Computed values

[LAK] CrB-type nickel monoboride: E_f = -0.18 eV per atom; vs experimental value: formation enthalpy -46.4 kJ/mol, or -0.24 eV/atom (orthorhombic, 298 K)
[PBE] KTP-type rubidium titanyl phosphate: E_f = -2.60 eV per atom
[optB86b-vdW] AlB2-type yttrium diboride [P6/mmm, No. 191]: E_f = -0.65 eV per atom
[MS2] Magnéli phase tetratitanium heptoxide: E_f = -3.12 eV per atom; vs experimental value: formation enthalpy -3389.6 kJ/mol (298 K)
[vdW-DF2] tetragonal copper oxide (Cu₄O₃) [I4₁/amd, No. 141]: E_f = -0.79 eV per atom
[optB88-vdW] Heusler Ru₂MnGa: E_f = -0.22 eV per atom
[PBEsol] orthorhombic Pd-Al compound Pd₂Al [Pnma, No. 62]: E_f = -0.85 eV per atom
[AM05] Heusler Co₂FeGa: E_f = -0.23 eV per atom; vs experimental value: formation enthalpy -0.267 eV per atom (give or take 0.027, at 298 K, by direct synthesis calorimetry)